GW (G0W0@r²SCAN) predicts that CdSnPb2Te4 (R3m, rhombohedral) (R3m order with 10% unlike pairs) has a computed band gap of 0.25 eV.
r²SCAN predicts that LuBiC3N6 (R3) has a computed band gap of 3.14 eV.
HSE06+D3 predicts that bcc SF6 (Im-3m) (at 2 GPa) has a computed band gap of 9.37 eV.
r²SCAN gives CmPt2 (Fd-3m, cubic) (-0.5% uniaxial strain along [111]) a computed band gap of 0.00 eV.
MS1 gives BiGaO2S (P4mm) a computed band gap of 1.71 eV.
r²SCAN gives Ga2Sr3S6 (I4/mmm, tetragonal) a computed band gap of 0.00 eV.
PBEsol0 gives CsH5P2O8 (P-1, triclinic) (+3% biaxial strain in the (100) plane) a computed band gap of 8.25 eV.
HSE06+D3(BJ) predicts that Mo3VS7Se (Cm, monoclinic) (-3% uniaxial strain along [001], other dimensions held) has a computed band gap of 0.00 eV.
GGA-PBEsol predicts that Heusler Ru2TiSi (+0.5% uniaxial strain along [110]) has a computed band gap of 0.00 eV. As measured, unstrained Ru2TiSi (Fm-3m) has a band gap of 0.24 eV (polycrystal).
HSE gives digadolinium carbide (Gd2C) (R-3m, rhombohedral) (-1% uniaxial strain along [0001]) a computed band gap of 0.00 eV.
GGA-PBEsol gives Pd4Co (I4/m, tetragonal) (spins alternating (101) planes) a computed band gap of 0.00 eV.
r²SCAN+rVV10 gives Pt7Y (Fm-3m, cubic) a computed band gap of 0.00 eV.
HSE gives Lu2ZnPtO6 (C2/m) (on the lattice of La2ZnPtO6) a computed band gap of 3.08 eV.
HSE predicts that MgNi6Ga (P4/mmm) has a computed band gap of 0.00 eV.
HSE gives Mg3Hg2SSe4 (R3m, rhombohedral) a computed band gap of 1.06 eV.
HSE06+D3(BJ) gives C10H4Br4N2 (Cc, monoclinic) (at 2 GPa) a computed band gap of 4.03 eV.
GGA-PBEsol gives TaPdNi2 (P4/mmm) a computed band gap of 0.00 eV.
N12-SX gives Sn3Se4 (P21/c, monoclinic) a computed band gap of 0.00 eV.
DFT-LDA predicts that Pt2VS2Se4 (P3m1, trigonal) (no spin) has a computed band gap of 0.00 eV.
HSE06+D3 predicts that Hf2SnSSe5 (P3m1) has a computed band gap of 1.11 eV.
DFT-LDA predicts that Mo3Ge (Pm-3m, cubic) has a computed band gap of 0.00 eV. When Mo3Ge (A15, Pm-3n) is measured, the band gap is 0 eV (a metal, no gap).
LDA (VWN) predicts that PdYbAs (P-62m, hexagonal) (at 2 GPa) has a computed band gap of 0.00 eV.
TM gives MgCd6S7 (R3m) a computed band gap of 1.39 eV.
GW (G0W0@r²SCAN) gives Zn2Pb3S2Te3 (Cm, monoclinic) a computed band gap of 1.06 eV.
r²SCAN+SOC gives ZnRuBa2N (P4/mmm, tetragonal) a computed band gap of 0.00 eV.
r²SCAN-L gives ZrSe3 (P21/m) a computed band gap of 0.55 eV. Measurements on ZrSe3 (P21/m) find a band gap of 1.1 eV (single crystal, 295 K, optical absorption).
PBEsol+D3 gives bct indium (+1% uniaxial strain along [001]) a computed band gap of 0.00 eV. In experiments on unstrained In (I4/mmm), the band gap is 0 eV (a metal, no gap).
r²SCAN0 gives Zn2OCl2 (Fddd) (+1% uniaxial strain along [001]) a computed band gap of 4.98 eV.
GW (G0W0@PBEsol) predicts that Ge2SnSiO8 (Pmmm, orthorhombic) (+2% uniaxial strain along [001], other dimensions held) has a computed band gap of 3.50 eV.
HSE predicts that Ni6Co2FeMn (P21/m, monoclinic) has a computed band gap of 0.00 eV.
r²SCAN+D3(BJ) gives Pt3Ti2S3Se7 (P3m1, trigonal) (+5.4% shear strain between [11-20] and [1-100]) a computed band gap of 0.00 eV.
PBEsol+SOC gives CoPt7 (Fm-3m) (spins alternating (001) planes) a computed band gap of 0.00 eV.